Crystal & Space group & System & Functional & Atomic volume [Å3/atom] & experiment \\
\hline
orthorhombic LiC & Immm & - & DFT (r2SCAN) & 11.7 & volume = 11.99 Å³/atom (diffraction) \\
rhombohedral YBr & R-3m & - & r²SCAN+D4 & 30.9 & - \\
monoclinic LiOH·2H2O & Pm & - & DFT (PBE) & 8.5 & - \\
AgFeF5 & C2/m & - & r²SCAN+U & 14.3 & - \\
Cu2O(SO4) & Fddd & - & r²SCANh & 11.0 & Cu2O(SO4) (C2/m): volume = 11.94 Å³/atom (diffraction) \\
trigonal RbAl2AsO6 & P-31m & - & r²SCAN+rVV10 & 14.0 & - \\
O3-type NaCrS2 & - & - & DFT (PBE) & 18.0 & volume = 17.67 Å³/atom (4 K, diffraction) \\
monoclinic Cs2CrSnCl6 & C2/c & - & r²SCAN+U+rVV10 & 31.3 & - \\
Pd2As & P-62m & no spin & r²SCAN+rVV10 & 15.4 & Pd2As (Cmc21): volume = 14.98 Å³/atom (diffraction) \\
AuInSiSe4 & C2/c & - & r²SCAN+rVV10 & 26.8 & - \\
hexagonal NiTe & - & - & DFT (r2SCAN) & 18.5 & volume = 18.15 Å³/atom (diffraction) \\
tetragonal Th(BH4)4 & I-42m & - & r²SCAN+rVV10 & 7.2 & - \\